When Ir2LiNaO6 [R3] is calculated with MACE-MPA-0 (machine-learned potential), the elastic constant C44 is 81.92 GPa, the Poisson's ratio (Hill average) is 0.334, the longitudinal speed of sound in a polycrystal is 5.409 km/s, the transverse speed of sound in a polycrystal is 2.703 km/s and the elastic Debye temperature is 410.2 K. We ran Stillinger-Weber (force field) on Cd2S3Se3Zn4 [P3m1] and found that its elastic constant C44 is 34.29 GPa, its Poisson's ratio (Hill average) is 0.293, its longitudinal speed of sound in a polycrystal is 4.885 km/s, its transverse speed of sound in a polycrystal is 2.644 km/s and its elastic Debye temperature is 309.6 K. We ran EAM (force field) on Al9Cu4Pt2 [P-3m1] (remark: doubtful: it relaxed to a cell whose proportions differ from the given one's by over 8%) and found that its elastic constant C44 is 18.09 GPa, its Poisson's ratio (Hill average) is 0.456, its longitudinal speed of sound in a polycrystal is 3.964 km/s, its transverse speed of sound in a polycrystal is 1.124 km/s and its elastic Debye temperature is 151.8 K. We ran PET-MAD-S 1.6 (machine-learned potential) on As7BGa6 [R3m] and found that its elastic constant C44 is 40.74 GPa, its Poisson's ratio (Hill average) is 0.234, its Vickers hardness (empirical estimate) is 6.724 GPa, its longitudinal speed of sound in a polycrystal is 4.933 km/s, its transverse speed of sound in a polycrystal is 2.905 km/s and its elastic Debye temperature is 345.1 K. When Co3Cu2 [R-3m] is calculated with MACE-MPA-0 (machine-learned potential), the elastic constant C44 is 59.32 GPa, the Poisson's ratio (Hill average) is 0.307, the longitudinal speed of sound in a polycrystal is 5.393 km/s, the transverse speed of sound in a polycrystal is 2.848 km/s and the elastic Debye temperature is 422.9 K. When AgF6KPt [P312] is calculated with PET-MAD-S 1.6 (machine-learned potential), the elastic constant C44 is 12.12 GPa, the Poisson's ratio (Hill average) is 0.373, the longitudinal speed of sound in a polycrystal is 2.696 km/s, the transverse speed of sound in a polycrystal is 1.212 km/s and the elastic Debye temperature is 155.4 K. When GdSc2ZnN [P4/mmm] is calculated with MACE-MPA-0 (machine-learned potential), the elastic constant C44 is 53.52 GPa, the Poisson's ratio (Hill average) is 0.257, the longitudinal speed of sound in a polycrystal is 5.444 km/s, the transverse speed of sound in a polycrystal is 3.114 km/s and the elastic Debye temperature is 388.2 K. When InSr [R-3m] (started as R-3m) is calculated with PET-OMAD-S (machine-learned potential), the elastic constant C44 is 27.78 GPa, the Poisson's ratio (Hill average) is 0.200, the longitudinal speed of sound in a polycrystal is 3.332 km/s, the transverse speed of sound in a polycrystal is 2.041 km/s and the elastic Debye temperature is 204.8 K. We ran optB88-vdW on copper (Cu) and found that its elastic constant C44 is 89.85 GPa, its Poisson's ratio (Hill average) is 0.338, its longitudinal speed of sound in a polycrystal is 5.143 km/s, its transverse speed of sound in a polycrystal is 2.543 km/s and its elastic Debye temperature is 373.4 K. When it is measured, the C44 is 75.4 GPa (at room temperature, by averaging published measurements, on single crystals), the Poisson's ratio is 0.34 (polycrystal, 295 K), the longitudinal speed of sound is 4700 m/s (typical value), the transverse speed of sound is 2325 m/s (fcc) and the Debye temperature is 345 K (approximate). We ran SevenNet-l3i5 (machine-learned potential) on MoNbW6 [P4/mmm] and found that its elastic constant C44 is 75.41 GPa, its Poisson's ratio (Hill average) is 0.373, its longitudinal speed of sound in a polycrystal is 4.773 km/s, its transverse speed of sound in a polycrystal is 2.146 km/s and its elastic Debye temperature is 283.5 K. We ran PET-MAD-S 1.6 (machine-learned potential) on CdO8SrW2 [I-4] and found that its elastic constant C44 is 20.86 GPa, its Poisson's ratio (Hill average) is 0.361, its longitudinal speed of sound in a polycrystal is 4.218 km/s, its transverse speed of sound in a polycrystal is 1.969 km/s and its elastic Debye temperature is 277.2 K. We ran PET-MAD-S 1.6+D3(BJ) (machine-learned potential) on Mg2Cd3Se3Te2 [R3m] and found that its elastic constant C44 is 13.75 GPa, its Poisson's ratio (Hill average) is 0.344, its longitudinal speed of sound in a polycrystal is 3.652 km/s, its transverse speed of sound in a polycrystal is 1.780 km/s and its elastic Debye temperature is 192.0 K. We ran MACE-MPA-0 (machine-learned potential) on Cu2PdY4Zn [R-3m] and found that its elastic constant C44 is 32.21 GPa, its Poisson's ratio (Hill average) is 0.292, its longitudinal speed of sound in a polycrystal is 4.274 km/s, its transverse speed of sound in a polycrystal is 2.318 km/s and its elastic Debye temperature is 275.2 K. We ran SevenNet-l3i5 (machine-learned potential) on CCoFe2Sc [P4/mmm] (remark: doubtful: the cell is unstable against strain in DFT) and found that its elastic constant C44 is 52.56 GPa, its Poisson's ratio (Hill average) is 0.365, its longitudinal speed of sound in a polycrystal is 6.845 km/s, its transverse speed of sound in a polycrystal is 3.159 km/s and its elastic Debye temperature is 471.1 K. We ran SevenNet-l3i5 (machine-learned potential) on Ca2MgAuN [P4/mmm] (on the lattice of Ca2MgZnN) and found that its elastic constant C44 is 33.60 GPa, its Poisson's ratio (Hill average) is 0.270, its longitudinal speed of sound in a polycrystal is 4.405 km/s, its transverse speed of sound in a polycrystal is 2.472 km/s and its elastic Debye temperature is 300.3 K. We ran HSE on Al2MnO6Sn [R3] and found that its elastic constant C44 is 91.88 GPa, its largest spin moment on one atom is 4.362 μB, its Poisson's ratio (Hill average) is 0.275, its longitudinal speed of sound in a polycrystal is 7.900 km/s, its transverse speed of sound in a polycrystal is 4.404 km/s and its elastic Debye temperature is 679.3 K. We ran MACE-MPA-0 (machine-learned potential) on CoPtTi4 [P4/mmm] and found that its elastic constant C44 is 61.83 GPa, its Poisson's ratio (Hill average) is 0.369, its longitudinal speed of sound in a polycrystal is 5.429 km/s, its transverse speed of sound in a polycrystal is 2.472 km/s and its elastic Debye temperature is 335.2 K. When Hf2RhV3 [R-3m] is calculated with PET-OMAD-S (machine-learned potential), the elastic constant C44 is 58.21 GPa, the Poisson's ratio (Hill average) is 0.375, the longitudinal speed of sound in a polycrystal is 4.486 km/s, the transverse speed of sound in a polycrystal is 2.007 km/s and the elastic Debye temperature is 269.0 K. We ran SevenNet-l3i5 (machine-learned potential) on Ag4In3SbSn2 [P3m1] and found that its elastic constant C44 is 13.56 GPa, its Poisson's ratio (Hill average) is 0.431, its longitudinal speed of sound in a polycrystal is 2.959 km/s, its transverse speed of sound in a polycrystal is 1.032 km/s and its elastic Debye temperature is 119.5 K. We ran HSE on MgRh2Ta [P4/mmm] (remark: doubtful: it relaxed to a cell whose proportions differ from the given one's by over 8%) and found that its elastic constant C44 is 64.85 GPa. We ran PET-OMat-S (machine-learned potential) on AlCo2GaMn2Pd2 [P-4m2] and found that its elastic constant C44 is 101.1 GPa, its Poisson's ratio (Hill average) is 0.324, its longitudinal speed of sound in a polycrystal is 5.257 km/s, its transverse speed of sound in a polycrystal is 2.681 km/s and its elastic Debye temperature is 377.4 K. When Al4PtSc2Si2 [I4/mmm] is calculated with SevenNet-0 (machine-learned potential), the elastic constant C44 is 24.16 GPa, the Poisson's ratio (Hill average) is 0.387, the longitudinal speed of sound in a polycrystal is 5.463 km/s, the transverse speed of sound in a polycrystal is 2.348 km/s and the elastic Debye temperature is 303.8 K. When AgGa2Sc2 [P4/mbm] is calculated with SevenNet-l3i5 (machine-learned potential), the elastic constant C44 is 38.20 GPa, the Poisson's ratio (Hill average) is 0.338, the longitudinal speed of sound in a polycrystal is 4.536 km/s, the transverse speed of sound in a polycrystal is 2.246 km/s and the elastic Debye temperature is 279.6 K. When Ni2PtSc3 [P4/mmm] is calculated with MACE-MPA-0 (machine-learned potential), the elastic constant C44 is 44.10 GPa, the Poisson's ratio (Hill average) is 0.331, the longitudinal speed of sound in a polycrystal is 4.833 km/s, the transverse speed of sound in a polycrystal is 2.431 km/s and the elastic Debye temperature is 318.0 K. When NiSiSrZn [R3m] is calculated with SevenNet-l3i5 (machine-learned potential), the elastic constant C44 is 21.63 GPa, the Poisson's ratio (Hill average) is 0.300, the longitudinal speed of sound in a polycrystal is 4.556 km/s, the transverse speed of sound in a polycrystal is 2.434 km/s and the elastic Debye temperature is 297.6 K. When Ta5Nb2 [I4/mmm] is calculated with PET-OMAD-S (machine-learned potential), the elastic constant C44 is 22.51 GPa, the Poisson's ratio (Hill average) is 0.434, the longitudinal speed of sound in a polycrystal is 3.676 km/s, the transverse speed of sound in a polycrystal is 1.255 km/s and the elastic Debye temperature is 163.2 K. When NOTi6 [R-3] is calculated with SevenNet-l3i5 (machine-learned potential), the elastic constant C44 is 53.54 GPa, the Poisson's ratio (Hill average) is 0.305, the longitudinal speed of sound in a polycrystal is 6.045 km/s, the transverse speed of sound in a polycrystal is 3.200 km/s and the elastic Debye temperature is 441.2 K. We ran PET-OMat-S (machine-learned potential) on Cr6Fe7 [R-3m] and found that its elastic constant C44 is 79.70 GPa, its Poisson's ratio (Hill average) is 0.185, its longitudinal speed of sound in a polycrystal is 5.477 km/s, its transverse speed of sound in a polycrystal is 3.404 km/s and its elastic Debye temperature is 498.1 K. When Mn2Fe2PtNi3 [I4mm] is calculated with PET-OMat-S (machine-learned potential), the elastic constant C44 is 102.6 GPa, the Poisson's ratio (Hill average) is 0.292, the longitudinal speed of sound in a polycrystal is 4.788 km/s, the transverse speed of sound in a polycrystal is 2.596 km/s and the elastic Debye temperature is 372.4 K. We ran GGA-PBEsol on FeN2Ti7 [Fm-3m] (remark: not the ground state) and found that its elastic constant C44 is 91.40 GPa, its largest spin moment on one atom is 2.241 μB, its Poisson's ratio (Hill average) is 0.271, its longitudinal speed of sound in a polycrystal is 7.647 km/s, its transverse speed of sound in a polycrystal is 4.285 km/s and its elastic Debye temperature is 595.6 K. When Ni3Sn [I4/mmm] is calculated with PET-OMat-S (machine-learned potential), the elastic constant C44 is 80.01 GPa, the Poisson's ratio (Hill average) is 0.331, the longitudinal speed of sound in a polycrystal is 5.051 km/s, the transverse speed of sound in a polycrystal is 2.537 km/s and the elastic Debye temperature is 360.9 K. We ran BEEF-vdW on HfPd3 [Pm-3m] and found that its elastic constant C44 is 91.96 GPa, its Poisson's ratio (Hill average) is 0.296, its longitudinal speed of sound in a polycrystal is 4.654 km/s, its transverse speed of sound in a polycrystal is 2.505 km/s and its elastic Debye temperature is 327.9 K.